First-principles data

Task: estimate the SevenNet-l3i5 (machine-learned potential) result for MgHg₂ZnSe₄ [C2, No. 5].
Answer: compression modulus 45 GPa

Task: estimate the DFT (r2SCAN) result for B2 RuHf [Pm-3m, No. 221].
Answer: compression modulus 213 GPa

Q: What does EAM (force field) give for CoPtCu₂ [Pmmm, No. 47]?
A: The compression modulus is 171 GPa.

Q: What does SevenNet-0 (machine-learned potential) give for Y2GeSiO7 [Cm]?
A: The compression modulus is 129 GPa.

When unstrained CaTiO3 (Pnma) is measured, the bulk modulus is 180.6 GPa (X-ray diffraction in a diamond-anvil cell).
Q: What does DFT (PBEsol) give for CaTiO3 [Pm-3m] (on the lattice of SrTiO3)?
A: The compression modulus is 159 GPa.

Q: What does DFT (PBEsol) give for Li₂PtPdZn₄ [R-3m, No. 166]?
A: The compression modulus is 127 GPa.

Q: What does SevenNet-l3i5 (machine-learned potential) give for Mg4AsI5 [P-62m]?
A: The compression modulus is 24 GPa.

Task: estimate the MACE-MPA-0 (machine-learned potential) result for PdNi₇Si₈ [Pm, No. 6].
Answer: compression modulus 162 GPa